Simulation summary

m-hafnium(IV) oxide, (001) biaxial strain, ε = +1.5% by PET-MAD-S 1.6+D3(BJ) (machine-learned potential) → volume 11.7 Å³/atom; vs experimental value: unstrained HfO2 (P21/c): volume 11.53 Å³/atom (diffraction)